Calculated properties

Within optB88-vdW, ordered Sn₀.₂₅Ge₀.₇₅Se (space group Pm3̄m) is found to have a volume of 25.1 Å³ per atom. α-SnO (space group P4/nmm) was studied in LDA, where its volume equals 16.9 Å³ per atom. Experimentally, it has a volume of 18.13 Å³/atom (296 K, diffraction). ordered Al₀.₇₅Ga₀.₂₅Sb (space group P4̄3m) was studied in PET-MAD-S 1.6 (machine-learned potential), where its volume equals 29.4 Å³ per atom. Ba3P4 (space group Fdd2) was studied in CHGNet 0.3.0 (machine-learned potential), where its volume equals 31.2 Å³ per atom. When it is measured, the volume is 29.74 Å³/atom (diffraction). zinc-blende GaN was studied in GGA-PBEsol, where its volume equals 11.4 Å³ per atom. In experiments on GaN (P63mc), the volume is 11.52 Å³/atom (diffraction). Within GGA-PBE, ZnSiO3 (space group C2/m) is found to have a volume of 9.8 Å³ per atom. Measurements on ZnSiO3 (C2/c) find a volume of 11.05 Å³/atom (diffraction). GaVGe2 (space group P3m1) was studied in PET-OMat-S (machine-learned potential), where its volume equals 20.1 Å³ per atom. Within MACE-MPA-0 (machine-learned potential), AlIn₅N₆ (aluminum indium nitride) (space group P31m) is found to have a volume of 15.1 Å³ per atom.